DFT results

Calculations on a Cl atom occupying a Se lattice site (Cl_Se) in tetragonal Zr2As3Se in P4mm (sublattice concentration 1/4) with r²SCAN yield a lattice constant a of 3.818 Å, a lattice constant c of 8.043 Å, a mean distance from the doped site to its 5 nearest neighbours of 2.902 Å and a change in volume per atom of -0.026 %.
With GGA-PBE, we obtain for a Sn atom occupying a Sc lattice site (Sn_Sc) in rhombohedral ScIn2GaO6 in R3 (sublattice concentration 1/4) a lattice constant a of 5.439 Å, a lattice constant c of 14.41 Å, a mean distance from the doped site to its 6 nearest neighbours of 2.148 Å and a change in volume per atom of 1.409 %.
Calculations on hexagonal MoSeTe in P-6m2 with rev-vdW-DF2 yield a lattice constant a of 3.416 Å and a lattice constant c of 13.56 Å.
Calculations on a C atom occupying a N lattice site (C_N) in a sheet of TiNI (sublattice concentration 1/8) with GGA-PBEsol yield a lattice constant a of 3.431 Å, a lattice constant b of 3.976 Å, a height between the outermost atoms of 5.832 Å, a mean distance from the doped site to its 4 nearest neighbours of 2.013 Å and a change in area per atom of -0.743 %.
With r²SCAN, we obtain for an I atom occupying a S lattice site (I_S) (site 2 of 3) in trigonal Cd4Zn2S3Se3 in P3m1 (sublattice concentration 1/9) a lattice constant a of 4.168 Å, a lattice constant c of 20.70 Å, a mean distance from the doped site to its 4 nearest neighbours of 3.016 Å and a change in volume per atom of 3.430 %.
With LDA, we obtain for an In atom occupying an Al lattice site (In_Al) (site 5 of 6) in trigonal ordered AlAs0.5P0.5 in P3m1 (sublattice concentration 1/18) a lattice constant a of 3.933 Å, a lattice constant c of 19.28 Å, a mean distance from the doped site to its 4 nearest neighbours of 2.564 Å and a change in volume per atom of 1.105 %.
Calculations on an As atom occupying a Se lattice site (As_Se) (site 3 of 3) in trigonal Hf2ZrS3Se3 in P3m1 (sublattice concentration 1/12) with PBE+D3(BJ) yield a lattice constant a of 3.661 Å, a lattice constant c of 17.64 Å, a mean distance from the doped site to its 3 nearest neighbours of 2.703 Å and a change in volume per atom of -1.034 %.
With r²SCAN, we obtain for a vanadium atom occupying a Te lattice site in rhombohedral Ni3TeO6 in R3 (sublattice concentration 1/4) (remark: not the ground state) a lattice constant a of 5.056 Å, a lattice constant c of 13.71 Å, a mean distance from the doped site to its 6 nearest neighbours of 1.916 Å and a change in volume per atom of -2.227 %.
Calculations on Cu3In2GaSe6 in P-4m2 with GGA-PBEsol yield a lattice constant a of 4.043 Å and a lattice constant c of 17.07 Å.
Calculations on a Cd atom occupying a Sn lattice site (Cd_Sn) in cubic La3Sn in Pm-3m (sublattice concentration 1/8) with GGA-PBE yield a lattice constant a of 5.050 Å, a mean distance from the doped site to its 12 nearest neighbours of 3.610 Å and a change in volume per atom of 0.151 %.
Calculations on monoclinic Pb6S5Se in C2/m with GGA-PBE yield a lattice constant a of 14.16 Å, a lattice constant b of 4.269 Å, a lattice constant c of 12.08 Å, a density of 7.452 g/cm³, a mean distance to the nearest neighbour of 2.997 Å and a β of the conventional cell of 115.2 °.
With GGA-PBE, we obtain for a P atom occupying a Se lattice site (P_Se) in a sheet of GeSe (sublattice concentration 1/18) a lattice constant a of 3.927 Å, a lattice constant b of 4.207 Å, a height between the outermost atoms of 2.742 Å, a mean distance from the doped site to its 3 nearest neighbours of 2.471 Å and a change in area per atom of -2.151 %.
In the lab, Hf0.5Ti0.5O2 (Pbcn) shows a density of 7.21 g/cm³. Calculations on tetragonal ordered Hf0.5Ti0.5O2 in I-4m2 with GGA-PBEsol yield a lattice constant a of 3.878 Å, a lattice constant c of 10.03 Å, a density of 6.396 g/cm³, a mean distance to the nearest neighbour of 1.978 Å and a mean distance from Hf to its 6 nearest neighbours of 2.053 Å.
Calculations on Au substituting for Cd (site 3 of 4) in Cd4SSe3 in R3m (6.25% Au) with GGA-PBEsol yield a lattice constant a of 4.236 Å, a lattice constant c of 41.90 Å, a mean distance from the doped site to its 4 nearest neighbours of 2.537 Å and a change in volume per atom of -0.808 %.
Experimentally, LiBO2 (P21/c) has a = 5.853, b = 4.346 Å (monoclinic, infinite BO2 chains, single crystal, P2_1/c setting, single-crystal XRD, on the paper's own axes) and a density of 2.18 g/cm³. Calculations on α-LiBO2 with GGA-PBEsol yield a lattice constant a of 5.847 Å, a lattice constant b of 4.368 Å, a lattice constant c of 6.405 Å, a density of 2.232 g/cm³, a mean distance to the nearest neighbour of 1.499 Å and a β of the conventional cell of 115.2 °.
In experiments on HfSiO4 (I41/amd), a = 6.573 Å (zircon type (hafnon), synthetic) and the density is 6.97 g/cm³ (zircon type (hafnon), synthetic). With GGA-PBEsol, we obtain for tetragonal HfSiO4 in I41/amd a lattice constant a of 6.581 Å, a lattice constant c of 5.965 Å, a density of 6.956 g/cm³, a mean distance to the nearest neighbour of 1.711 Å and a shortest distance between two atoms of 1.631 Å.
With r²SCAN, we obtain for F substituting for C (site 2 of 6) in Hf2Ta3NbC6 in Pm (1 in 12) a lattice constant a of 5.579 Å, a lattice constant b of 3.216 Å, a lattice constant c of 7.826 Å, a mean distance from the doped site to its 6 nearest neighbours of 2.441 Å and a change in volume per atom of 1.335 %.
Calculations on Al substituting for Si (site 2 of 2) in MoSiC2 in P3m1 (1 in 8) with r²SCAN yield a lattice constant a of 3.140 Å, a lattice constant c of 10.92 Å, a mean distance from the doped site to its 4 nearest neighbours of 2.004 Å and a change in volume per atom of 0.968 %.
Calculations on monoclinic TeSe in C2 with GGA-PBE yield a lattice constant a of 13.48 Å, a lattice constant b of 4.425 Å and a lattice constant c of 7.853 Å.
In experiments on ZrO2 (baddeleyite, P21/c), the density is 5.826 g/cm³. With GGA-PBEsol, we obtain for anatase-type ZrO2 a lattice constant a of 3.990 Å, a lattice constant c of 10.62 Å, a density of 4.840 g/cm³, a mean distance to the nearest neighbour of 2.061 Å and a shortest distance between two atoms of 2.061 Å.
With GGA-PBEsol, we obtain for rhombohedral Ti2CN in R-3m a lattice constant a of 3.007 Å and a lattice constant c of 29.46 Å.
With GGA-PBE, we obtain for MoCr2Si6 in C222 a lattice constant a of 4.505 Å, a lattice constant b of 7.755 Å and a lattice constant c of 6.440 Å.
Calculations on V substituting for Mo in MoWS4 in P-6m2 (under -1% of biaxial strain in the (0001) plane, 1 in 4) with PBE+D3(BJ) yield a lattice constant a of 3.119 Å, a lattice constant c of 11.96 Å, a mean distance from the doped site to its 6 nearest neighbours of 2.335 Å and a change in volume per atom of -1.538 %.
With GGA-PBEsol, we obtain for an Ag atom occupying a Ni lattice site (Ag_Ni) (next to 4 Ni and 6 Si) in orthorhombic CoNi3Si4 in Pmn21 (x_Ag = 16.7%) a lattice constant a of 3.351 Å, a lattice constant b of 10.36 Å, a lattice constant c of 5.653 Å, a mean distance from the doped site to its 10 nearest neighbours of 2.605 Å and a change in volume per atom of 4.620 %.